First-principles data

Experimentally, unstrained BaAl2O4 (P63) has a refractive index of 1.683 (at 589 nm). barium aluminate (space group #5) (-1.2% strain applied along the [001] axis) was studied in HSE06+BSE, where its real part of the complex refractive index at 589 nm with excitonic effects equals 1.795.
HP3-silicon disulfide was studied in G0W0+BSE, where its real part of the complex refractive index at 589 nm with excitonic effects equals 2.396.
Experimentally, Ca2SiO4 (larnite) has a refractive index of 1.715 (at 589 nm, single tabulated value). K2NiF4-type Ca2SiO4 (space group I4/mmm) was studied in HSE06+BSE, where its real part of the complex refractive index at 589 nm with excitonic effects equals 1.877.
Experiment gives unstrained SiC (4H, P63mc) a refractive index of 2.64 (at 600 nm). 4H-silicon carbide ((0001)-plane biaxial strain: -1.2%) was studied in HSE06+BSE, where its real part of the complex refractive index at 589 nm with excitonic effects equals 2.635.
Measurements on MgO (Fm-3m) find a refractive index of 1.736 (visible spectrum). magnesium oxide (space group #216) was studied in G0W0+BSE, where its real part of the complex refractive index at 589 nm with excitonic effects equals 1.738.
Ca1 O3 Sr2 (space group #164) ((0001)-plane biaxial strain: +0.5%) was studied in G0W0+BSE, where its real part of the complex refractive index at 589 nm with excitonic effects equals 1.958.
Measurements on Al2 Ga1 N3 (alloy, P63mc) find a refractive index of 2.211 (film, along c, prism coupling at 632.8 nm). Within HSE06+BSE, Al2 Ga1 N3 (space group #186) is found to have a real part of the complex refractive index at 589 nm with excitonic effects of 2.268.
Al1 Ba1 Ga1 Se4 (space group #125) ((001)-plane biaxial strain: +0.75%) was studied in HSE06+BSE, where its real part of the complex refractive index at 589 nm with excitonic effects equals 2.591.
B2 N1 P1 (space group #122) ((001)-plane biaxial strain: -2.4%) was studied in HSE06+BSE, where its real part of the complex refractive index at 589 nm with excitonic effects equals 2.752.
Within HSE06+BSE, Ge1 O6 Y2 Zn1 (space group #148) is found to have a real part of the complex refractive index at 589 nm with excitonic effects of 2.137.
Within HSE06+BSE, Cl4 In1 K2 Tl1 (space group #10) is found to have a real part of the complex refractive index at 589 nm with excitonic effects of 2.125.
Within HSE06+BSE, LuSbO4 (space group Cmmm) (on the lattice of ScSbO4) is found to have a real part of the complex refractive index at 589 nm with excitonic effects of 2.005.
strontium stannate (space group #63) was studied in G0W0+BSE, where its real part of the complex refractive index at 589 nm with excitonic effects equals 1.987.
In the lab, AlN (P63mc) shows a refractive index of 2.15 (at 413.3 nm). aluminum nitride (space group #216) was studied in G0W0+BSE, where its real part of the complex refractive index at 589 nm with excitonic effects equals 2.198.
Within HSE06+BSE, Al2 B1 Ga1 N4 (space group #82) is found to have a real part of the complex refractive index at 589 nm with excitonic effects of 2.272.
Within HSE06+BSE, Mg5 O6 Zn1 (space group #123) (at 1.5 GPa) is found to have a real part of the complex refractive index at 589 nm with excitonic effects of 1.904.